First-principles data

## trigonal CaSnCl6 (space group P312, trigonal)
MACE-MPA-0 (machine-learned potential) results
average volume per atom: 28 Å³ per atom

## Hg2SeTe (space group P-4m2)
DFT-PBEsol results
average volume per atom: 32 Å³ per atom

## tetragonal Sr4PBiSe (space group I4mm, tetragonal)
PBE0 results
average volume per atom: 37 Å³ per atom

## tetragonal Gd2O3 (space group P-4m2, tetragonal)
rigid-ion Morse (force field) results
average volume per atom: 18 Å³ per atom
experiment: Gd2O3 (Ia-3): volume 15.70 Å³/atom (diffraction)

## orthorhombic ordered Zn0.5Mg0.5Se (space group Pmc21, orthorhombic)
DFT-PBEsol results
average volume per atom: 24 Å³ per atom

## orthorhombic SiO2 (space group Ama2, orthorhombic), at 12 GPa
hybrid DFT (HSE06) results
average volume per atom: 12 Å³ per atom
experiment: SiO2 (P3221) at ambient pressure: volume 12.56 Å³/atom (diffraction)

## monoclinic C5H11NO2 (space group P21/c, monoclinic)
HSE06+D3(BJ) results
average volume per atom: 9 Å³ per atom
experiment: volume 8.79 Å³/atom (100 K, diffraction)

## beta-oxygen (O)
r2SCAN+D3(BJ) results
remark: doubtful: the pseudopotential, basis or grid may have caused an error
average volume per atom: 17 Å³ per atom